{"formula": "La-Ru-Os compound La2RuOs3", "sg": "R-3m", "xc": "r2SCAN", "net magnetic moment [μB per atom]": 0.14}
{"formula": "ClFGa2La5Ni2Si4", "sg": "R3m", "xc": "r2SCAN+rVV10", "volume [Å³ per atom]": 21.7}
{"formula": "C2S2Ti3", "sg": "R-3m", "xc": "r2SCAN", "formation energy [eV per atom]": -1.13}
{"formula": "(100) CuInP4Si4 surface", "sg": "P1", "xc": "r2SCAN", "remark": "may be polar", "surface energy [J/m²]": 1.15}
{"formula": "(10-10) N2STi3 surface", "sg": "P6_3/mmc", "xc": "r2SCAN", "surface energy [J/m²]": 1.52}
{"formula": "NaBiSe2", "sg": "Fd-3m", "xc": "DD-r2SCANH with spin-orbit coupling", "calculated band gap [eV]": 1.56}
{"formula": "Ga2S3 (gallium sesquisulfide)", "sg": "I4cm", "xc": "r2SCAN", "bulk modulus [GPa]": 30, "measured": "Ga2S3 (Cc): bulk modulus = 49 GPa (powder, high-pressure X-ray diffraction data of Lai et al.)"}
{"formula": "MnV2S3 (manganese vanadium sulfide)", "sg": "Immm", "xc": "r2SCAN", "formation energy [eV per atom]": -1.18}